With r²SCAN+rVV10, we obtain for Tl2SbCl3F2 (P-1, triclinic) a cell volume per atom of 24 Å³ per atom. Calculations on Y2Ru2Al (Cmce, orthorhombic) with r²SCAN yield a cell volume per atom of 20 Å³ per atom. With r²SCAN+rVV10, we obtain for La2CoZnSb (P4/mmm, tetragonal) a cell volume per atom of 25 Å³ per atom. Calculations on Sr3TlBi2 (Immm, orthorhombic) with r²SCAN+rVV10 yield a cell volume per atom of 36 Å³ per atom. Calculations on Pu2ClF6 (Immm, orthorhombic) with r²SCAN yield a cell volume per atom of 15 Å³ per atom. With r²SCAN, we obtain for NbNi14Al (P4/mmm, tetragonal) a cell volume per atom of 11 Å³ per atom. Calculations on VMnRuSi (F-43m, cubic) with r²SCAN yield a cell volume per atom of 12 Å³ per atom. Calculations on MgCoB (P4/nmm) with r²SCAN yield a cell volume per atom of 12 Å³ per atom. Calculations on PbTbCuSe3 (Pnma, orthorhombic) with r²SCAN yield a cell volume per atom of 24 Å³ per atom. With r²SCAN, we obtain for Ra3Mo2O6N2 (R-3m) a cell volume per atom of 18 Å³ per atom. With r²SCAN+rVV10, we obtain for C3S2Cl4 (P2_1/c, monoclinic) a cell volume per atom of 22 Å³ per atom. With r²SCAN, we obtain for Sc3Co4As4 (Immm) a cell volume per atom of 15 Å³ per atom. Calculations on C14H10Cl2Fe2O4Si (C2/c, monoclinic) with r²SCAN+rVV10 yield a cell volume per atom of 12 Å³ per atom. With r²SCAN, we obtain for Hf3Fe2Co (P4/mmm, tetragonal) a cell volume per atom of 16 Å³ per atom. Calculations on NaTlPu2Cl8 (P2/m) with r²SCAN+U yield a cell volume per atom of 32 Å³ per atom. Calculations on Ba3CuSb2O9 (Cc, monoclinic) with r²SCAN+U yield a cell volume per atom of 14 Å³ per atom. With r²SCAN, we obtain for Ba2RuF8 (C2/m, monoclinic) a cell volume per atom of 18 Å³ per atom. With r²SCAN, we obtain for Pt2InGa (P21/m) a cell volume per atom of 18 Å³ per atom. With r²SCAN, we obtain for Ti8Ni3Pd (P4/mmm, tetragonal) a cell volume per atom of 15 Å³ per atom. Calculations on ZrAl3 (Pmmn, orthorhombic) with r²SCAN yield a cell volume per atom of 17 Å³ per atom. Measurements on ZrAl3 (I4/mmm) find a volume of 17.28 Å³/atom (diffraction). With r²SCAN+U+rVV10, we obtain for KAg2MoCl8 (P-1) a cell volume per atom of 25 Å³ per atom. Calculations on Y2Au2Sn (P4/mbm) with r²SCAN yield a cell volume per atom of 23 Å³ per atom. Calculations on Ca3EuI8 (R-3m) with r²SCAN+rVV10 yield a cell volume per atom of 41 Å³ per atom. With r²SCAN, we obtain for K4Mg3H10 (I4/mmm, tetragonal) a cell volume per atom of 14 Å³ per atom.